{"compound": "hexagonal GaTe", "space_group": "P63/mmc", "method": "PBE0@PBE", "calculated band gap [eV]": 1.25, "experimental value": "GaTe (P63/mmc): smallest direct gap 1.45 eV (film, optical transmission)"}